We ran DFT-r2SCAN on BaV2As2 (I4/mmm, No. 139) and found that its atomic volume is 22 Å^3/atom.
When SrCuIn5 (I-4m2, No. 119) is calculated with DFT-r2SCAN, the atomic volume is 26 Å^3/atom.
When SrZn2AsP (P2_1/c, No. 14) is calculated with DFT-r2SCAN, the atomic volume is 21 Å^3/atom.
When Mn2WO5 (P2_1/c, No. 14) is calculated with r2SCAN+U, the atomic volume is 13 Å^3/atom.
When V2GaSn (I4/mcm, No. 140) is calculated with DFT-r2SCAN, the atomic volume is 17 Å^3/atom.
When BaSr3Si2 (Pmn2_1, No. 31) is calculated with SCAN, the atomic volume is 34 Å^3/atom.
We ran r2SCAN+rVV10 on ZrRuF8 (Cccm, No. 66) and found that its atomic volume is 14 Å^3/atom.
We ran r2SCAN+rVV10 on Ga3Se4 (P2/m, No. 10) and found that its atomic volume is 25 Å^3/atom.
When Mo5Si3C (P63/mcm) is calculated with DFT-r2SCAN, the atomic volume is 13 Å^3/atom.
We ran DFT-r2SCAN on Pd3V2Se8 (Pbam, No. 55) and found that its atomic volume is 22 Å^3/atom.
When InGeTe (R-3m) is calculated with optB86b-vdW, the atomic volume is 31 Å^3/atom.
When FeAl3C3 (R3m) is calculated with DFT-r2SCAN, the atomic volume is 11 Å^3/atom.
When MgNb2N4 (P4_122, No. 91) is calculated with DFT-r2SCAN, the atomic volume is 12 Å^3/atom.
We ran DFT-r2SCAN on Mo3MnFe2NH2 (Fd-3m, No. 227) and found that its atomic volume is 10 Å^3/atom.
We ran r2SCAN+rVV10 on Th2TeS (P63/mmc) and found that its atomic volume is 27 Å^3/atom.
We ran DFT-r2SCAN on ZnGaAlO4 (C2/m, No. 12) and found that its atomic volume is 10 Å^3/atom.
We ran DFT-r2SCAN on Mg2InO4 (Fd-3m, No. 227) and found that its atomic volume is 12 Å^3/atom.
We ran DFT-r2SCAN on NiBe3 (Pm-3m, No. 221) and found that its atomic volume is 8 Å^3/atom.
When Zn2Sc2S5 (Cc) is calculated with r2SCAN+rVV10, the atomic volume is 20 Å^3/atom.
When Cu2OsSbO6 (R-3, No. 148) is calculated with r2SCAN+U, the atomic volume is 11 Å^3/atom.
We ran r2SCAN+rVV10 on BNH3F3 (R3m, No. 160) and found that its atomic volume is 8 Å^3/atom. Experimentally, BNH3F3 (Pbca) has a volume of 9.17 Å³/atom (95 K, diffraction).
When VPt2Al3 (R-3m) is calculated with DFT-r2SCAN, the atomic volume is 15 Å^3/atom.
When La2MnRh4B4 (Fmmm, No. 69) is calculated with DFT-r2SCAN, the atomic volume is 14 Å^3/atom.
We ran r2SCAN+rVV10 on NiBTe3 (R-3) and found that its atomic volume is 22 Å^3/atom.